When AlFe2Mo (#225) is calculated with SevenNet-l3i5 (machine-learned potential), the isotropic aggregate VP is 6.250 km/s, the vt (polycrystal) is 2.619 km/s and the θD from elastic constants is 379.6 K.
When ReCa2LiO6 (#225) is calculated with MACE-MPA-0 (machine-learned potential), the isotropic aggregate VP is 5.519 km/s, the vt (polycrystal) is 2.867 km/s and the θD from elastic constants is 421.4 K.
When Cu3Si4O12 (Im-3) is calculated with SevenNet-l3i5 (machine-learned potential), the isotropic aggregate VP is 8.986 km/s, the vt (polycrystal) is 5.239 km/s and the θD from elastic constants is 846.6 K.
We ran GGA-PBE on TiCo2Al (P4/mmm) and found that its isotropic aggregate VP is 6.741 km/s, its vt (polycrystal) is 3.746 km/s and its θD from elastic constants is 536.7 K.
Experiment gives Se (P3121) a longitudinal speed of sound of 3350 m/s (293 K) and a Debye temperature of 152 K (in the low-temperature limit). Experiment gives Se (amorphous) a transverse speed of sound of 0.96 km/s (290 K). We ran GGA-PBEsol on Se (P3121) (remark: doubtful) and found that its isotropic aggregate VP is 3.184 km/s, its vt (polycrystal) is 1.898 km/s and its θD from elastic constants is 216.9 K.
We ran GGA-PBE on Sc3BSn (#221) (lattice fixed to that of Sc3BPb) and found that its isotropic aggregate VP is 6.217 km/s, its vt (polycrystal) is 3.928 km/s and its θD from elastic constants is 469.3 K.
We ran GGA-PBEsol on BiCsO3 (#221) (lattice fixed to that of RbBiO3) and found that its isotropic aggregate VP is 5.104 km/s, its vt (polycrystal) is 3.015 km/s and its θD from elastic constants is 399.4 K.
In the lab, FeNi3 (phase not stated) shows a Debye temperature of 400 K (calorimetric, approximate value, specific heat). We ran SevenNet-0 (machine-learned potential) on L12 FeNi3 and found that its isotropic aggregate VP is 5.323 km/s, its vt (polycrystal) is 2.501 km/s and its θD from elastic constants is 376.4 K.